r2SCAN+rVV10 gives NiCo3Se8 [C2/m] (remark: metallic, and in good metals electrons carry most of the heat) a bulk over shear modulus of 3.00, a longitudinal sound speed of 3.67 km/s, a transverse sound speed of 1.76 km/s, a mean sound speed of 1.98 km/s, a Debye temperature of 226 K and a minimum lattice thermal conductivity of 0.59 W/(m K).
r²SCAN predicts that LaYSb2O8 [I-4] has a bulk over shear modulus of 3.24, a longitudinal sound speed of 5.49 km/s, a transverse sound speed of 2.57 km/s, a mean sound speed of 2.89 km/s, a Debye temperature of 361 K and a minimum lattice thermal conductivity of 1.0 W/(m K).
r2SCAN+rVV10 gives ZnSb₂F₁₂ [P1̄, No. 2] a bulk over shear modulus of 1.48, a longitudinal sound speed of 3.44 km/s, a transverse sound speed of 2.05 km/s, a mean sound speed of 2.27 km/s, a Debye temperature of 289 K and a minimum lattice thermal conductivity of 0.77 W/(m K).
r2SCAN+U predicts that SrZnNiF₆ [P3̄1c, No. 163] has a bulk over shear modulus of 2.79, a longitudinal sound speed of 5.15 km/s, a transverse sound speed of 2.54 km/s, a mean sound speed of 2.85 km/s, a Debye temperature of 352 K and a minimum lattice thermal conductivity of 0.98 W/(m K).
r²SCAN predicts that CoSbP [P21/c] has a bulk over shear modulus of 1.32, a longitudinal sound speed of 6.17 km/s, a transverse sound speed of 3.79 km/s, a mean sound speed of 4.18 km/s, a Debye temperature of 491 K and a minimum lattice thermal conductivity of 1.2 W/(m K).
r²SCAN gives K3EuV2O8 [P21/m] a bulk over shear modulus of 2.01, a longitudinal sound speed of 4.54 km/s, a transverse sound speed of 2.49 km/s, a mean sound speed of 2.77 km/s, a Debye temperature of 330 K and a minimum lattice thermal conductivity of 0.85 W/(m K).
r²SCAN gives V₂WRu₉ [R3m, No. 160] (remark: metallic, and in good metals electrons carry most of the heat) a bulk over shear modulus of 2.18, a longitudinal sound speed of 6.34 km/s, a transverse sound speed of 3.39 km/s, a mean sound speed of 3.78 km/s, a Debye temperature of 471 K and a minimum lattice thermal conductivity of 1.3 W/(m K).
r2SCAN+rVV10 predicts that RhTe₆I₃ [R3̄c, No. 167] has a bulk over shear modulus of 2.14, a longitudinal sound speed of 2.30 km/s, a transverse sound speed of 1.23 km/s, a mean sound speed of 1.38 km/s, a Debye temperature of 126 K and a minimum lattice thermal conductivity of 0.25 W/(m K).
r2SCAN+U gives Co(VO)₂(PO₄)₂ [P2₁/c, No. 14] a bulk over shear modulus of 1.86, a longitudinal sound speed of 7.02 km/s, a transverse sound speed of 3.93 km/s, a mean sound speed of 4.38 km/s, a Debye temperature of 579 K and a minimum lattice thermal conductivity of 1.6 W/(m K).
r2SCAN+U predicts that ZnMo2O4 [P-1] has a bulk over shear modulus of 2.92, a longitudinal sound speed of 6.13 km/s, a transverse sound speed of 2.97 km/s, a mean sound speed of 3.34 km/s, a Debye temperature of 425 K and a minimum lattice thermal conductivity of 1.2 W/(m K).
r²SCAN predicts that fergusonite YTaO₄ [C2/c, No. 15] has a bulk over shear modulus of 2.12, a longitudinal sound speed of 5.94 km/s, a transverse sound speed of 3.19 km/s, a mean sound speed of 3.57 km/s, a Debye temperature of 461 K and a minimum lattice thermal conductivity of 1.3 W/(m K). When it is measured, the mean speed of sound is 2.948 km/s (polycrystal, ultrasonic pulse echo).
r²SCAN gives Sr₆IrAg [P3̄1c, No. 163] (remark: metallic, and in good metals electrons carry most of the heat) a bulk over shear modulus of 1.99, a longitudinal sound speed of 2.71 km/s, a transverse sound speed of 1.49 km/s, a mean sound speed of 1.66 km/s, a Debye temperature of 139 K and a minimum lattice thermal conductivity of 0.25 W/(m K).
r²SCAN predicts that Sc₃RhPtGa₃Ge [P6̄, No. 174] (remark: metallic, and in good metals electrons carry most of the heat) has a bulk over shear modulus of 2.25, a longitudinal sound speed of 5.04 km/s, a transverse sound speed of 2.66 km/s, a mean sound speed of 2.98 km/s, a Debye temperature of 343 K and a minimum lattice thermal conductivity of 0.86 W/(m K).
r2SCAN+rVV10 gives Y5BiTe4 [I4/mmm] (remark: metallic, and in good metals electrons carry most of the heat) a bulk over shear modulus of 2.34, a longitudinal sound speed of 3.99 km/s, a transverse sound speed of 2.08 km/s, a mean sound speed of 2.33 km/s, a Debye temperature of 224 K and a minimum lattice thermal conductivity of 0.48 W/(m K).
r²SCAN gives YMnB4 [Pbam] (remark: metallic, and in good metals electrons carry most of the heat) a bulk over shear modulus of 0.99, a longitudinal sound speed of 9.18 km/s, a transverse sound speed of 6.02 km/s, a mean sound speed of 6.59 km/s, a Debye temperature of 920 K and a minimum lattice thermal conductivity of 2.6 W/(m K).
r²SCAN predicts that Y₂Co₂Ag [Cmmm, No. 65] (remark: metallic, and in good metals electrons carry most of the heat) has a bulk over shear modulus of 2.59, a longitudinal sound speed of 4.12 km/s, a transverse sound speed of 2.08 km/s, a mean sound speed of 2.33 km/s, a Debye temperature of 256 K and a minimum lattice thermal conductivity of 0.62 W/(m K).